compound & space group & case & theory & result & experiment \\
\hline
Na2B3O & I4/mmm & - & PBEsol, harmonic & minimum PBEsol ω_opt at Γ (< 0 if imaginary) 123 1/cm; highest Γ-point phonon frequency without LO-TO splitting (PBEsol) 1203 1/cm; lowest phonon frequency at cell-doubling q-points (PBEsol, negative if imaginary) -72 1/cm; largest imaginary phonon frequency from PBEsol (shown as negative, 0 if none) -72 1/cm; ω_max (PBEsol phonons) 1224 1/cm & - \\
K2TeO3 & P31m & - & PBEsol, harmonic & minimum PBEsol ω_opt at Γ (< 0 if imaginary) 60 1/cm; highest Γ-point phonon frequency without LO-TO splitting (PBEsol) 701 1/cm; lowest phonon frequency at cell-doubling q-points (PBEsol, negative if imaginary) 45 1/cm; largest imaginary phonon frequency from PBEsol (shown as negative, 0 if none) 0 1/cm; ω_max (PBEsol phonons) 722 1/cm; ⟨ω_ph⟩ from PBEsol 237 1/cm & - \\
PdKI3 & P2/m & - & PBEsol, harmonic & minimum PBEsol ω_opt at Γ (< 0 if imaginary) 21 1/cm; highest Γ-point phonon frequency without LO-TO splitting (PBEsol) 224 1/cm; lowest phonon frequency at cell-doubling q-points (PBEsol, negative if imaginary) 7 1/cm; largest imaginary phonon frequency from PBEsol (shown as negative, 0 if none) 0 1/cm; ω_max (PBEsol phonons) 224 1/cm; ⟨ω_ph⟩ from PBEsol 90 1/cm & - \\
LuOCl & P4/nmm & - & PBEsol, harmonic & minimum PBEsol ω_opt at Γ (< 0 if imaginary) 83 1/cm; highest Γ-point phonon frequency without LO-TO splitting (PBEsol) 548 1/cm; lowest phonon frequency at cell-doubling q-points (PBEsol, negative if imaginary) 31 1/cm; largest imaginary phonon frequency from PBEsol (shown as negative, 0 if none) 0 1/cm; ω_max (PBEsol phonons) 619 1/cm; ⟨ω_ph⟩ from PBEsol 251 1/cm & - \\
NiMgF6 & R-3 & - & PBEsol, harmonic & minimum PBEsol ω_opt at Γ (< 0 if imaginary) 138 1/cm; highest Γ-point phonon frequency without LO-TO splitting (PBEsol) 626 1/cm; lowest phonon frequency at cell-doubling q-points (PBEsol, negative if imaginary) 82 1/cm; largest imaginary phonon frequency from PBEsol (shown as negative, 0 if none) 0 1/cm; ω_max (PBEsol phonons) 686 1/cm; ⟨ω_ph⟩ from PBEsol 331 1/cm & - \\
Ta2SrO6 & P4/mmm & - & PBEsol, harmonic & minimum PBEsol ω_opt at Γ (< 0 if imaginary) 64 1/cm; highest Γ-point phonon frequency without LO-TO splitting (PBEsol) 894 1/cm; lowest phonon frequency at cell-doubling q-points (PBEsol, negative if imaginary) -20 1/cm; largest imaginary phonon frequency from PBEsol (shown as negative, 0 if none) -20 1/cm; ω_max (PBEsol phonons) 978 1/cm & - \\
LaLuO3 & Pnma & - & PBEsol, harmonic & minimum PBEsol ω_opt at Γ (< 0 if imaginary) 72 1/cm; highest Γ-point phonon frequency without LO-TO splitting (PBEsol) 625 1/cm; lowest phonon frequency at cell-doubling q-points (PBEsol, negative if imaginary) 28 1/cm; largest imaginary phonon frequency from PBEsol (shown as negative, 0 if none) 0 1/cm; ω_max (PBEsol phonons) 625 1/cm; ⟨ω_ph⟩ from PBEsol 271 1/cm & - \\
CaCO3 & R32 & - & PBEsol, harmonic & minimum PBEsol ω_opt at Γ (< 0 if imaginary) 97 1/cm; highest Γ-point phonon frequency without LO-TO splitting (PBEsol) 1398 1/cm; lowest phonon frequency at cell-doubling q-points (PBEsol, negative if imaginary) -15 1/cm; largest imaginary phonon frequency from PBEsol (shown as negative, 0 if none) -31 1/cm; ω_max (PBEsol phonons) 1539 1/cm & CaCO3 (Pnma): highest zone-centre phonon 1575 cm⁻¹ (298 K, Raman spectroscopy) \\
NdLiO2 & Pmmn & - & PBEsol, harmonic & minimum PBEsol ω_opt at Γ (< 0 if imaginary) 90 1/cm; highest Γ-point phonon frequency without LO-TO splitting (PBEsol) 587 1/cm; lowest phonon frequency at cell-doubling q-points (PBEsol, negative if imaginary) 51 1/cm; largest imaginary phonon frequency from PBEsol (shown as negative, 0 if none) 0 1/cm; ω_max (PBEsol phonons) 654 1/cm; ⟨ω_ph⟩ from PBEsol 327 1/cm & - \\
V2ZnO6 & I4/mmm & - & PBEsol, harmonic & minimum PBEsol ω_opt at Γ (< 0 if imaginary) -8 1/cm; highest Γ-point phonon frequency without LO-TO splitting (PBEsol) 1030 1/cm; lowest phonon frequency at cell-doubling q-points (PBEsol, negative if imaginary) -9 1/cm; ω_max (PBEsol phonons) 1038 1/cm & V2ZnO6 (C2/m): highest zone-centre phonon 914 cm⁻¹ (powder, Raman) \\
BaPbWO5 & C2/m & - & PBEsol, harmonic & minimum PBEsol ω_opt at Γ (< 0 if imaginary) 44 1/cm; highest Γ-point phonon frequency without LO-TO splitting (PBEsol) 890 1/cm; lowest phonon frequency at cell-doubling q-points (PBEsol, negative if imaginary) -17 1/cm; largest imaginary phonon frequency from PBEsol (shown as negative, 0 if none) -17 1/cm; ω_max (PBEsol phonons) 895 1/cm & - \\
AgYSe2 & I41/amd & element: Ag & PBEsol, harmonic & minimum PBEsol ω_opt at Γ (< 0 if imaginary) -42 1/cm; highest Γ-point phonon frequency without LO-TO splitting (PBEsol) 193 1/cm; lowest phonon frequency at cell-doubling q-points (PBEsol, negative if imaginary) -47 1/cm; largest imaginary phonon frequency from PBEsol (shown as negative, 0 if none) -47 1/cm; ω_max (PBEsol phonons) 234 1/cm & - \\
Cd3K2RbSb3 & P-62m & element: K & PBEsol, harmonic & minimum PBEsol ω_opt at Γ (< 0 if imaginary) 29 1/cm; highest Γ-point phonon frequency without LO-TO splitting (PBEsol) 179 1/cm; lowest phonon frequency at cell-doubling q-points (PBEsol, negative if imaginary) 21 1/cm; largest imaginary phonon frequency from PBEsol (shown as negative, 0 if none) 0 1/cm; ω_max (PBEsol phonons) 179 1/cm; ⟨ω_ph⟩ from PBEsol 88 1/cm & - \\
HfCs2F6 & Fm-3m & - & PBEsol, harmonic & minimum PBEsol ω_opt at Γ (< 0 if imaginary) -29 1/cm; highest Γ-point phonon frequency without LO-TO splitting (PBEsol) 578 1/cm; lowest phonon frequency at cell-doubling q-points (PBEsol, negative if imaginary) -19 1/cm; largest imaginary phonon frequency from PBEsol (shown as negative, 0 if none) -29 1/cm; ω_max (PBEsol phonons) 578 1/cm & - \\
Ru3LiSi2 & I4/mmm & - & PBEsol, harmonic & minimum PBEsol ω_opt at Γ (< 0 if imaginary) 117 1/cm; highest Γ-point phonon frequency without LO-TO splitting (PBEsol) 514 1/cm; lowest phonon frequency at cell-doubling q-points (PBEsol, negative if imaginary) 66 1/cm; largest imaginary phonon frequency from PBEsol (shown as negative, 0 if none) 0 1/cm; ω_max (PBEsol phonons) 515 1/cm; ⟨ω_ph⟩ from PBEsol 271 1/cm & - \\
Mo2La2BaO3N4 & I4/mmm & - & PBEsol, harmonic & minimum PBEsol ω_opt at Γ (< 0 if imaginary) 73 1/cm; highest Γ-point phonon frequency without LO-TO splitting (PBEsol) 586 1/cm; lowest phonon frequency at cell-doubling q-points (PBEsol, negative if imaginary) 16 1/cm; largest imaginary phonon frequency from PBEsol (shown as negative, 0 if none) 0 1/cm; ω_max (PBEsol phonons) 832 1/cm; ⟨ω_ph⟩ from PBEsol 314 1/cm & - \\
Rb4N5(N3)I2 & Amm2 & element: N & PBEsol, harmonic & minimum PBEsol ω_opt at Γ (< 0 if imaginary) 30 1/cm; highest Γ-point phonon frequency without LO-TO splitting (PBEsol) 2078 1/cm; lowest phonon frequency at cell-doubling q-points (PBEsol, negative if imaginary) 15 1/cm; largest imaginary phonon frequency from PBEsol (shown as negative, 0 if none) 0 1/cm; ω_max (PBEsol phonons) 2098 1/cm; ⟨ω_ph⟩ from PBEsol 386 1/cm & - \\
AuKTe2 & P4/mbm & element: K & PBEsol, harmonic & minimum PBEsol ω_opt at Γ (< 0 if imaginary) 17 1/cm; highest Γ-point phonon frequency without LO-TO splitting (PBEsol) 183 1/cm; lowest phonon frequency at cell-doubling q-points (PBEsol, negative if imaginary) 17 1/cm; largest imaginary phonon frequency from PBEsol (shown as negative, 0 if none) 0 1/cm; ω_max (PBEsol phonons) 189 1/cm; ⟨ω_ph⟩ from PBEsol 96 1/cm & - \\
InCsF3 & Fm-3m & - & PBEsol, harmonic & minimum PBEsol ω_opt at Γ (< 0 if imaginary) -42 1/cm; highest Γ-point phonon frequency without LO-TO splitting (PBEsol) 453 1/cm; lowest phonon frequency at cell-doubling q-points (PBEsol, negative if imaginary) -35 1/cm; largest imaginary phonon frequency from PBEsol (shown as negative, 0 if none) -42 1/cm; ω_max (PBEsol phonons) 454 1/cm & - \\
AgCuSe & P212121 & - & PBEsol, harmonic & minimum PBEsol ω_opt at Γ (< 0 if imaginary) 30 1/cm; highest Γ-point phonon frequency without LO-TO splitting (PBEsol) 234 1/cm; lowest phonon frequency at cell-doubling q-points (PBEsol, negative if imaginary) 24 1/cm; ω_max (PBEsol phonons) 243 1/cm; ⟨ω_ph⟩ from PBEsol 120 1/cm; upper bound over lower bound of the lowest phononic bandgap from DFT-PBEsol (taken as 1 without a gap) 1 & - \\
GdAg4In & F-43m & - & PBEsol, harmonic & minimum PBEsol ω_opt at Γ (< 0 if imaginary) 36 1/cm; highest Γ-point phonon frequency without LO-TO splitting (PBEsol) 249 1/cm; lowest phonon frequency at cell-doubling q-points (PBEsol, negative if imaginary) 35 1/cm; largest imaginary phonon frequency from PBEsol (shown as negative, 0 if none) 0 1/cm; ω_max (PBEsol phonons) 249 1/cm; ⟨ω_ph⟩ from PBEsol 105 1/cm & - \\
WCdRa2O6 & Fm-3m & - & PBEsol, harmonic & minimum PBEsol ω_opt at Γ (< 0 if imaginary) 64 1/cm; highest Γ-point phonon frequency without LO-TO splitting (PBEsol) 807 1/cm; lowest phonon frequency at cell-doubling q-points (PBEsol, negative if imaginary) 60 1/cm; largest imaginary phonon frequency from PBEsol (shown as negative, 0 if none) 0 1/cm; ω_max (PBEsol phonons) 807 1/cm; ⟨ω_ph⟩ from PBEsol 272 1/cm & - \\
BiLi4S2Cl3 & R-3m & - & PBEsol, harmonic & minimum PBEsol ω_opt at Γ (< 0 if imaginary) 27 1/cm; highest Γ-point phonon frequency without LO-TO splitting (PBEsol) 364 1/cm; lowest phonon frequency at cell-doubling q-points (PBEsol, negative if imaginary) 11 1/cm; largest imaginary phonon frequency from PBEsol (shown as negative, 0 if none) 0 1/cm; ω_max (PBEsol phonons) 369 1/cm; ⟨ω_ph⟩ from PBEsol 171 1/cm & - \\
BiNaO2 & C2/c & element: Na & PBEsol, harmonic & minimum PBEsol ω_opt at Γ (< 0 if imaginary) 74 1/cm; highest Γ-point phonon frequency without LO-TO splitting (PBEsol) 450 1/cm; lowest phonon frequency at cell-doubling q-points (PBEsol, negative if imaginary) 35 1/cm; largest imaginary phonon frequency from PBEsol (shown as negative, 0 if none) 0 1/cm; ω_max (PBEsol phonons) 560 1/cm; ⟨ω_ph⟩ from PBEsol 229 1/cm & - \\
KAgThS3 & Cmcm & - & PBEsol, harmonic & minimum PBEsol ω_opt at Γ (< 0 if imaginary) 47 1/cm; highest Γ-point phonon frequency without LO-TO splitting (PBEsol) 305 1/cm; lowest phonon frequency at cell-doubling q-points (PBEsol, negative if imaginary) 14 1/cm; largest imaginary phonon frequency from PBEsol (shown as negative, 0 if none) 0 1/cm; ω_max (PBEsol phonons) 305 1/cm; ⟨ω_ph⟩ from PBEsol 158 1/cm & - \\
stannite CdCu2SiTe4 & - & element: Cu & PBEsol, harmonic & minimum PBEsol ω_opt at Γ (< 0 if imaginary) 42 1/cm; highest Γ-point phonon frequency without LO-TO splitting (PBEsol) 349 1/cm; lowest phonon frequency at cell-doubling q-points (PBEsol, negative if imaginary) 35 1/cm; largest imaginary phonon frequency from PBEsol (shown as negative, 0 if none) 0 1/cm; ω_max (PBEsol phonons) 355 1/cm; ⟨ω_ph⟩ from PBEsol 140 1/cm & - \\
Ti4KC2O3 & P63/mmc & element: K & PBEsol, harmonic & minimum PBEsol ω_opt at Γ (< 0 if imaginary) 46 1/cm; highest Γ-point phonon frequency without LO-TO splitting (PBEsol) 686 1/cm; lowest phonon frequency at cell-doubling q-points (PBEsol, negative if imaginary) 27 1/cm; largest imaginary phonon frequency from PBEsol (shown as negative, 0 if none) 0 1/cm; ω_max (PBEsol phonons) 699 1/cm; ⟨ω_ph⟩ from PBEsol 375 1/cm & - \\
MgRhGe & P4/nmm & - & PBEsol, harmonic & minimum PBEsol ω_opt at Γ (< 0 if imaginary) 137 1/cm; highest Γ-point phonon frequency without LO-TO splitting (PBEsol) 290 1/cm; lowest phonon frequency at cell-doubling q-points (PBEsol, negative if imaginary) 38 1/cm; largest imaginary phonon frequency from PBEsol (shown as negative, 0 if none) 0 1/cm; ω_max (PBEsol phonons) 290 1/cm; ⟨ω_ph⟩ from PBEsol 182 1/cm & - \\
ThB4 & P4/mbm & - & PBEsol, harmonic & minimum PBEsol ω_opt at Γ (< 0 if imaginary) 98 1/cm; highest Γ-point phonon frequency without LO-TO splitting (PBEsol) 1153 1/cm; lowest phonon frequency at cell-doubling q-points (PBEsol, negative if imaginary) 83 1/cm; largest imaginary phonon frequency from PBEsol (shown as negative, 0 if none) 0 1/cm; ω_max (PBEsol phonons) 1153 1/cm; ⟨ω_ph⟩ from PBEsol 526 1/cm & - \\
Ca3AsCl3 & Pm-3m & - & PBEsol, harmonic & minimum PBEsol ω_opt at Γ (< 0 if imaginary) 70 1/cm; highest Γ-point phonon frequency without LO-TO splitting (PBEsol) 242 1/cm; lowest phonon frequency at cell-doubling q-points (PBEsol, negative if imaginary) 55 1/cm; largest imaginary phonon frequency from PBEsol (shown as negative, 0 if none) 0 1/cm; ω_max (PBEsol phonons) 294 1/cm; ⟨ω_ph⟩ from PBEsol 149 1/cm & - \\
TaKS3 & Cmc21 & element: K & PBEsol, harmonic & minimum PBEsol ω_opt at Γ (< 0 if imaginary) -42 1/cm; highest Γ-point phonon frequency without LO-TO splitting (PBEsol) 431 1/cm; lowest phonon frequency at cell-doubling q-points (PBEsol, negative if imaginary) -40 1/cm; largest imaginary phonon frequency from PBEsol (shown as negative, 0 if none) -42 1/cm; ω_max (PBEsol phonons) 431 1/cm & - \\
Pa2BaRb2O7 & I4/mmm & - & PBEsol, harmonic & minimum PBEsol ω_opt at Γ (< 0 if imaginary) 55 1/cm; highest Γ-point phonon frequency without LO-TO splitting (PBEsol) 682 1/cm; lowest phonon frequency at cell-doubling q-points (PBEsol, negative if imaginary) -76 1/cm; largest imaginary phonon frequency from PBEsol (shown as negative, 0 if none) -76 1/cm; ω_max (PBEsol phonons) 776 1/cm & - \\